Computed values

compound, symmetry, case, functional, remark, result, lab value
BeLiP, P4/nmm, -, DFT (PBE), -, lattice constant a 3.605 Å; lattice constant c 5.994 Å; density 2.000 g/cm³; mean distance to the nearest neighbour 2.344 Å; shortest distance between two atoms 2.228 Å, "a = 3.617, c = 6.032 Å (anti-PbFCl type), density = 1.98 g/cm³ (anti-PbFCl type)"
ordered In0.5Ga1.5O3, R3, -, DFT (PBE), -, volume 11 Å³ per atom, -
A15 niobium-germanium, -, "Ge-site Bi (Bi(Ge)), 12.5% Bi-doped", RPBE, doubtful, density of states within about 0.4 eV of the Fermi level 0.969 states/eV per atom, -
ordered Zr0.5Ti0.5Si(100) slab, Pmn21, slab thickness = 7.4 Å, PET-OMat-S (machine-learned potential), -, surface energy 1.8 J/m², -
ordered W0.5Mo0.5S0.5Se1.5, P3m1, "neutral vacancy on the S sublattice (V(S)), supercell of 24 atoms", rVV10, -, mean outward shift of the defect site's first shell of neighbours -0.019 Å; largest shift of a host atom 0.057 Å, -
ordered SbOBr0.5I0.5, P4mm, "2D form, 2 layers thick", DFT (LDA), doubtful, ionization energy 6.5 eV, -
rock-salt SnTe, Fm-3m, "(001) surface, 12.8 Å film", SCAN, -, electron affinity 3.7 eV, "SnTe (Fm-3m): electron affinity = 4.2 eV (8e+20 carriers per cm³, from Al-Al2O3-SnTe junction, tunnelling)"
cadmium(II) chloride, C2/m, "Cd-site In (In(Cd)), 1 in every 12 substituted", HSE06@PBE, -, calculated widest gap near the Fermi level 2.861 eV; calculated gap between filled and empty levels 0.873 eV; net spin moment of the cell 1 μB; largest spin moment on one atom 0.253 μB, "undoped CdCl2 (R-3m): band gap = 6.4 eV (single crystal, near-normal-incidence reflectance)"
zirconium triselenide, P21/m, "2D form, 1-layer", r2SCAN+rVV10, -, calculated smallest direct gap 0.868 eV, -
ordered Si0.5Sn0.375Ge0.125, P-43m, "neutral Sn self-interstitial (Sn(i)), 32 atoms per supercell, pure elements as reference", DFT (LDA), doubtful: it includes the strain energy of another functional's geometry, formation energy 2.9 eV, -
CdNiO2(11-20) slab, P3m1, slab thickness = 6.5 Å, DFT (LDA), -, work function 5.0 eV, -
In4Te5S, -, sheet, DFT (PBE), -, density of states within about 0.4 eV of the Fermi level 0.328 states/eV per atom, -
NiO, Fm-3m, -, DFT (PBEsol), not the ground state; doubtful, magnetic moment 0.7 μB per atom, -
brucite-type H2NiO2, -, "2D form, 2 layers thick", DFT (LDA), -, ionization energy 2.2 eV, -
ordered VOCl0.5Br0.5, Pmm2, "2D form, 2 layers thick", PBE+D3(BJ), -, mean distance to the nearest neighbour 2.108 Å; height between the outermost atoms 13.45 Å; mean spacing of the layers 8.118 Å, -
Sn2Ge3Si7, P3m1, -, DFT (PBE), -, density of states within about 0.4 eV of the Fermi level 0.094 states/eV per atom, -
ordered CuIn0.5Al0.5O2, R-3m, -, SevenNet-0 (machine-learned potential), -, lowest optical phonon at the zone centre (negative if imaginary) 41.39 cm⁻¹, -
Al2Cu, P-3m1, "Al-site Sn (Sn(Al)), biaxial ε_∥ = +2% in (0001) ({111} in cubic indices), 1/18 substitution", DFT (PBEsol), -, density of states within about 0.4 eV of the Fermi level 0.286 states/eV per atom, -
ordered TiPtGe0.5Si0.5, P-4m2, "Ge-site As (As(Ge)), 1 in every 4 substituted", hybrid DFT (HSE06), -, calculated widest gap near the Fermi level 1.487 eV; calculated gap between filled and empty levels 0.000 eV, -
vacancy-ordered double perovskite Cs2PtBr6, Fm-3m, "(110) surface, 7.8 Å film", DFT (PBE), -, ionization energy 6.4 eV, -
IrPdGe, P4/nmm, -, SevenNet-l3i5 (machine-learned potential), doubtful: the cell is unstable against strain in DFT, shear modulus (Hill average) 18.04 GPa; Young's modulus (Hill average) 51.93 GPa; elastic constant C11 170.6 GPa; elastic constant C12 100.1 GPa; elastic constant C13 124.7 GPa; elastic constant C33 296.5 GPa, -
CaC2-type lanthanum dicarbide, -, -, DFT (PBEsol), -, density of states within about 0.4 eV of the Fermi level 0.322 states/eV per atom, -
lithium iron(III) oxide(11-20) slab, R-3m, slab thickness = 8.4 Å, DFT (PBEsol), -, work function 4.3 eV, -
ZrTi2, P6/mmm, "(10-10) surface, 4.0 Å film", DFT (PBE), -, density of states within about 0.2 eV of the Fermi level 2.549 states/eV per atom, -